Calculated properties

1. AgTlSiSe4 (I-4): PBEsol formation energy -0.28 eV/atom
2. LiLa2RuO6 (P21/c), +1% uniaxial strain along [100]: PET-OMat-S+D3(BJ) (machine-learned potential) volume 12.2 Å³/atom; vs measured: unstrained LiLa2RuO6 (P21/c): volume = 12.20 Å³/atom (diffraction)
3. Zn2GeSiN4 (I-42m): r2SCAN lattice constant a 4.312 Å, lattice constant c 9.240 Å, density 5.558 g/cm³, mean distance to the nearest neighbour 1.840 Å
4. RuP4 (No. 20): HSE06 calculated smallest direct gap 1.920 eV, hole mass (harmonic mean over directions) 0.386 m_e; vs measured: RuP4 (r, CdP4 type, P21/c): band gap = 0.38 eV (powder, 300 to 500 K, thermal gap, twice the resistivity activation energy, resistivity vs temperature)
5. CdHg5S2Se4 (P1): HSE06 calculated smallest direct gap 0.266 eV
6. TaTiNbW4Cr (No. 166), R-3m order with 100% unlike pairs: PBEsol formation energy 0.01 eV/atom
7. Ru3As (No. 223), on the lattice of Fe3As: PBEsol+DMFT largest lasting moment of a d shell in the paramagnet 0.147 μB, largest instantaneous moment of a d shell 1.518 μB, mass enhancement of the quasiparticles 1.200
8. LiTaRuSi (F-43m): evGW0@r2SCAN calculated smallest direct gap 2.094 eV
9. MnIn2S2Se2 (No. 5), spins up-up-down: HSE03 net magnetic moment 0.24 μB/atom
10. Pb4Sb6S13 (No. 1): HSE06 mean electron effective mass 0.35 m_e
11. Ag2AuGaF6 (No. 12): HSE06 (remark: doubtful: it includes the strain energy of another functional's geometry) formation energy -1.67 eV/atom
12. CaZnBiSb (I4/mmm), on the lattice of SrZnBiSb: r2SCAN elastic constant C44 8.16 GPa, Poisson's ratio (Hill average) 0.289, longitudinal speed of sound in a polycrystal 2.828 km/s, transverse speed of sound in a polycrystal 1.540 km/s, elastic Debye temperature 166.4 K